## beta-Si3N4, neutral vacancy on the N sublattice (V_N), N-rich
DFT-r2SCAN results
formation energy E_f: 5.81 eV

## In2SiS3 (space group P-1, #2)
DFT-HSE06 results
calculated direct band gap: 2.08 eV
calculated E_g^SOC: 1.78 eV

## NaV3O8 (space group P2_1/m, #11)
DFT-HSE06 results
cell volume per atom: 12.6 Å^3/atom
expt.: volume 14.65 Å³/atom (diffraction)

## ZnAlON (space group Pmn2_1, #31)
r2SCAN+rVV10 results
cell volume per atom: 10.9 Å^3/atom

## Er4PdTe3 (space group Cmmm)
r2SCAN+rVV10 results
equilibrium crystal shape (ECS) elongation: 1
flatness of the equilibrium crystal shape: 1.02
largest {hkl} Wulff area fraction: 56 %
area-weighted mean surface energy from the Wulff construction: 0.80 J m⁻²
energy of formation of a 5 nm nanocrystal: -1.154 eV per atom
equilibrium morphology sphericity: 0.87

## anatase TiO2 (space group I41/amd), (101) surface
DFT-r2SCAN results
IP: 7.74 eV
expt.: ionisation energy 8.07 eV ((101) face, photoelectron spectroscopy)

## BaYAgSe3 (space group Cmcm, #63), neutral vacancy on the Se sublattice (V_Se)
DFT-HSE06 results
change in net magnetic moment per vacancy: 0.00 Bohr magnetons

## GdNi(SO4)(OH)3 (space group Pnma, #62)
r2SCAN+U results
calculated direct band gap: 3.98 eV